Calculated properties

Q: What does PET-OMat-S (machine-learned potential) give for orthorhombic Mo3NbNiTa (Cmm2, no. 35)?
A: The frequency of the lowest Γ-point optical mode (negative values denote imaginary frequencies) is 58.85 cm^-1.

Q: What does rigid-ion Morse (force field) give for monoclinic GeO8Si2Zr (C2, no. 5) (-4.5% biaxial strain in the (100) plane)?
A: The elastic strain energy is 2.376 meV per atom and the avg. in-plane stress (+ = tension) is -0.531 GPa.

Task: estimate the PBE result for WMoAl10 (P312) (-1.5% uniaxial strain along [11-20]).
Answer: average transverse strain 0.283 %

Q: What does SevenNet-0 (machine-learned potential) give for rutile VO2 (P42/mnm) (+0.8% biaxial strain in the (100) plane)?
A: The elastic strain energy is 1.937 meV per atom and the avg. in-plane stress (+ = tension) is 0.958 GPa.

Q: What does CHGNet 0.3.0 (machine-learned potential) give for artroeite (AlF3H2O2Pb) (+1.2% biaxial strain in the (001) plane)?
A: The elastic strain energy is 0.785 meV per atom and the avg. in-plane stress (+ = tension) is 0.902 GPa.

Q: What does PBE0@PBE give for cotunnite (Cl2Pb) (Pnma, no. 62) (+2.25% biaxial strain in the (010) plane, other dimensions held)?
A: The calculated lowest direct band-gap energy E_dir is 5.687 eV.
In the lab, unstrained Cl2Pb (orthorhombic, Pnma) shows a band gap of 4.88 eV (298 K).

Q: What does r²SCAN+rVV10 give for WMoO6 (Pmn21) (+1% biaxial strain in the (010) plane)?
A: The longest O–X distance (X = first-shell neighbor) is 2.088 angstrom and the out-of-plane strain ε⊥ for the (010) orientation is -1.293 %.

Task: estimate the MACE-MPA-0 (machine-learned potential) result for monoclinic Cd3HgMg2Te6 (Cm, no. 8).
Answer: cell volume per atom 36.2 Å^3/atom

Q: What does rSCAN give for a 2D form of SSe2SnTeTi?
A: The CBM depth below vacuum is 5.61 eV.

Q: What does r2SCAN give for tetragonal CsMn2P2 (I4/mmm, no. 139) (spins ferromagnetic)?
A: The net magnetization is 0.81 μB/atom.

Q: What does GFN1-xTB (tight binding) give for trigonal Ge15Pb (P3m1, no. 156) (remark: without LO-TO splitting)?
A: The maximum zone-center phonon frequency (no LO-TO splitting) is 234 cm^-1.

Q: What does LDA give for WTi3Si4 (Pmm2) (at 6 GPa)?
A: The calculated VBM–CBM gap is 0.00 eV.

Task: estimate the r²SCAN+rVV10 result for YInB2N4 (Cm) (remark: without LO-TO splitting).
Answer: maximum zone-center phonon frequency (no LO-TO splitting) 1277 cm^-1

Task: estimate the PET-OMAD-S (machine-learned potential) result for monoclinic ordered Sn0.125Si0.875C (Pm, no. 6).
Answer: frequency of the lowest Γ-point optical mode (negative values denote imaginary frequencies) 118.6 cm^-1

Q: What does SCAN give for TiSi2O6 (C222) (P2 order with 33% unlike pairs) (remark: doubtful: it includes the strain energy of another functional's geometry)?
A: The formation energy per atom is -3.10 eV atom⁻¹.

Q: What does PBE+D3(BJ) give for orthorhombic Na2O2Sn (P2_12_12_1, no. 19)?
A: The calculated VBM–CBM gap is 2.37 eV.

Task: estimate the MACE-MPA-0 (machine-learned potential) result for rhombohedral ordered AlAs0.5Sb0.5 (R3m, no. 160).
Answer: isotropic shear modulus μ (Hill approximation) 27.75 GPa, modulus of elasticity (Hill average) 72.22 GPa, stiffness matrix element C11 102.0 GPa, stiffness matrix element C12 39.61 GPa, stiffness matrix element C13 37.24 GPa and stiffness matrix element C33 112.9 GPa

Q: What does PBE give for tetragonal CdHgSe4Sn (I-4, no. 82)?
A: The formation energy per atom is -0.39 eV atom⁻¹.

Task: estimate the PBE result for tetragonal RhSi3Tb (I4mm, no. 107) (-1.5% biaxial strain in the (001) plane).
Answer: length of lattice vector a 4.114 angstrom, cell length c 9.933 angstrom, ρ 6.838 g/cm3, mean NN distance 2.478 angstrom, shortest Si–X distance (X in the first shell) 2.340 angstrom and longest Si–X distance (X = first-shell neighbor) 2.544 angstrom

Q: What does r²SCAN+rVV10 give for Ir4SiGe3 (Cm)?
A: The cell volume per atom is 15.8 Å^3/atom.

Q: What does rev-vdW-DF2 give for orthorhombic O4RuW (Cmmm, no. 65) (+2% biaxial strain in the (010) plane, other dimensions held)?
A: The mean density of states in a window of roughly ±0.2 eV centred on EF is 0.494 states/eV per atom.

Task: estimate the MACE-MPA-0 (machine-learned potential) result for BiTaO4 (Cmmm).
Answer: cell volume per atom 14.6 Å^3/atom
Experimentally, BiTaO4 (Pnna) has a volume of 13.72 Å³/atom (diffraction).

Q: What does PBE give for NiPt (P3m1) (no spin)?
A: The length of lattice vector a is 2.710 angstrom, the cell length c is 12.73 angstrom, the ρ is 15.61 g/cm3 and the mean NN distance is 2.558 angstrom.

Task: estimate the LDA result for a 2D form of SbScTe3.
Answer: CBM depth below vacuum 5.13 eV